Computed values

Al4RhCo3 (space group No. 229), -0.75% biaxial strain parallel to (110) by GGA-PBE => density of states within about 0.2 eV of the Fermi level 0.403 states/eV per atom, energy relative to the unstrained cell 1.750 meV/atom, mean in-plane stress, positive in tension -2.987 GPa
Ag3Cu3Sn2 (space group Pm), -2% biaxial strain in the (001) plane by PBE+D3(BJ) => density of states within about 0.2 eV of the Fermi level 0.250 states/eV per atom
VZrS4 (space group No. 187), +1% equibiaxial strain in (0001), other strain components zero by GGA-PBE => density of states within about 0.2 eV of the Fermi level 0.341 states/eV per atom, spin polarisation near the Fermi level -49.65 %, largest spin moment on one atom 0.827 μB
Hf3Zr2N5 (space group Immm), -4.5% uniaxial strain along [010], other dimensions held by GGA-PBEsol => density of states within about 0.2 eV of the Fermi level 0.283 states/eV per atom, energy relative to the unstrained cell 54.48 meV/atom, uniaxial stress, positive in tension -36.84 GPa
SnAgAu2 (space group No. 187), +2% equibiaxial strain in (0001), other strain components zero by GGA-PBE => density of states within about 0.2 eV of the Fermi level 0.512 states/eV per atom
Pt2GeSi (space group Pmn21), +0.75% uniaxial strain along [010] by GGA-PBEsol => density of states within about 0.2 eV of the Fermi level 0.232 states/eV per atom, energy relative to the unstrained cell 0.379 meV/atom, uniaxial stress, positive in tension 0.939 GPa
ordered CeCl1.5Br1.5 (space group No. 6), uniaxially strained by -3.6% along [010] by GGA-PBE => density of states within about 0.2 eV of the Fermi level 1.453 states/eV per atom, spin polarisation near the Fermi level 100 %, largest spin moment on one atom 0.986 μB, energy relative to the unstrained cell 2.508 meV/atom, uniaxial stress, positive in tension -0.956 GPa
MoScC2 (space group No. 194), lattice fixed to that of ScCrC2 by BLYP => density of states within about 0.2 eV of the Fermi level 0.453 states/eV per atom
CoCu3Al5 (space group P2/m), at 6 GPa by r²SCAN => density of states within about 0.2 eV of the Fermi level 0.306 states/eV per atom, spin polarisation near the Fermi level -15.93 %
Al3Cu2Ag (space group No. 10) by LDA => density of states within about 0.2 eV of the Fermi level 0.317 states/eV per atom
WGeSi (space group No. 63), uniaxially strained by +1.6% along [100] by GGA-PBE (remark: doubtful) => density of states within about 0.2 eV of the Fermi level 0.140 states/eV per atom
Mo2S3Se (space group P3m1) by r2SCAN+rVV10 => density of states within about 0.2 eV of the Fermi level 0.411 states/eV per atom
TaTiPb2O6 (space group No. 123) by GGA-PBE => density of states within about 0.2 eV of the Fermi level 0.312 states/eV per atom, spin polarisation near the Fermi level 24.34 %, largest spin moment on one atom 0.403 μB
AuHfGe (space group No. 189), at 2 gigapascals by AM05 => density of states within about 0.2 eV of the Fermi level 0.595 states/eV per atom
AlCoRuTa (space group No. 99), +1.5% equibiaxial strain in (001), other strain components zero by GGA-PBEsol => density of states within about 0.2 eV of the Fermi level 0.534 states/eV per atom, mean Fermi velocity 3.236 10⁵ m/s, energy relative to the unstrained cell 9.659 meV/atom, mean in-plane stress, positive in tension 7.292 GPa
LuIn2Bi2As (space group P-6m2), at 1 GPa by TPSS => density of states within about 0.2 eV of the Fermi level 0.053 states/eV per atom
Cu4CoIrMoW (space group No. 38), -0.5% biaxial strain parallel to (001) by r²SCAN => density of states within about 0.2 eV of the Fermi level 0.890 states/eV per atom, energy relative to the unstrained cell 0.669 meV/atom, mean in-plane stress, positive in tension -1.459 GPa
WPbS2Se2 (space group No. 10), uniaxially strained by -1.6% along [001] by LDA (remark: doubtful) => density of states within about 0.2 eV of the Fermi level 0.342 states/eV per atom
Nb2V2HfN5 (space group No. 107) by GGA-PBE => density of states within about 0.2 eV of the Fermi level 0.576 states/eV per atom
MoHfSi (space group No. 156) by GGA-PBEsol => density of states within about 0.2 eV of the Fermi level 0.528 states/eV per atom, mean Fermi velocity 4.105 10⁵ m/s, Drude plasma energy (mean over directions) 4.216 eV, Drude plasma energy (in the basal plane) 4.509 eV, Drude plasma energy (along c) 3.558 eV, resistivity times mean free path, ρλ (mean over directions) 13.62 10⁻¹⁶ Ω m²
Pb2Pd (space group No. 140) by r²SCAN => density of states within about 0.2 eV of the Fermi level 0.485 states/eV per atom
B2 NiAl (space group Pm-3m), on the lattice of NiMn by GGA-PBE => density of states within about 0.2 eV of the Fermi level 0.445 states/eV per atom, mean Fermi velocity 7.031 10⁵ m/s, largest spin moment on one atom 0.000 μB
VSnTe4 (space group P3m1) by LDA => density of states within about 0.2 eV of the Fermi level 0.793 states/eV per atom, spin polarisation near the Fermi level 53.91 %, largest spin moment on one atom 1.493 μB
AlMoWTa (space group No. 216) by GGA-PBE => density of states within about 0.2 eV of the Fermi level 1.090 states/eV per atom, mean Fermi velocity 3.439 10⁵ m/s, shear modulus (Hill average) 34.18 GPa, Young's modulus (Hill average) 97.30 GPa, elastic constant C11 216.6 GPa, elastic constant C12 209.9 GPa
PtIrSi2 (space group No. 11), +1.5% equibiaxial strain in (010), other strain components zero by GGA-PBE => density of states within about 0.2 eV of the Fermi level 0.138 states/eV per atom
RuCo (space group No. 166) by LDA (remark: not the ground state) => density of states within about 0.2 eV of the Fermi level 1.331 states/eV per atom, mean Fermi velocity 4.194 10⁵ m/s, largest spin moment on one atom 0.000 μB
ordered TaSi0.5Ge0.5 (space group No. 47) by LDA => density of states within about 0.2 eV of the Fermi level 0.428 states/eV per atom
GeSiCSn (space group R3m) by LDA => density of states within about 0.2 eV of the Fermi level 0.356 states/eV per atom, mean Fermi velocity 8.563 10⁵ m/s
CsCl-type ruthenium aluminide, -2% biaxial strain parallel to (001) by revPBE => density of states within about 0.2 eV of the Fermi level 0.761 states/eV per atom, mean Fermi velocity 5.676 10⁵ m/s
AgCoSi2 (space group No. 26), -3% equibiaxial strain in (100), other strain components zero by revPBE => density of states within about 0.2 eV of the Fermi level 0.335 states/eV per atom
Nb2PdTe6, ultrathin sheet, biaxial in-plane strain ε = +0.75% by r²SCAN => density of states within about 0.2 eV of the Fermi level 0.266 states/eV per atom, energy relative to the unstrained cell 0.756 meV/atom, mean in-plane stress, positive in tension 0.485 N/m
FeRh (space group No. 221), lattice fixed to that of CoFe by GGA-PBE => density of states within about 0.2 eV of the Fermi level 1.482 states/eV per atom, mean Fermi velocity 3.620 10⁵ m/s, spin polarisation near the Fermi level -29.20 %, largest spin moment on one atom 2.392 μB; vs measured: unstrained FeRh (Pm-3m): ordered moment 3.3 μB (for Fe, in the antiferromagnetic phase, by neutron diffraction)